* AlSb, -1% strain applied along the [110] axis: DFT-HSE06 (remark: without LO-TO splitting) highest Γ-point phonon frequency 323 1/cm; vs expt.: unstrained AlSb (F-43m): highest zone-centre phonon = 319 cm⁻¹ (infrared reststrahlen reflectivity)
* Gd2BiO2 (I4/mmm, No. 139), +1% strain applied along the [001] axis: DFT-r2SCAN density of electronic states g(E) within roughly 0.2 eV on either side of the Fermi level 0.127 states/eV per atom, spin polarization P close to the Fermi level -3.38 %, maximum site-projected spin moment 6.914 Bohr magnetons, energy relative to the unstrained structure 0.617 meV atom⁻¹, stress along the uniaxial loading direction (positive for tension) 0.977 GPa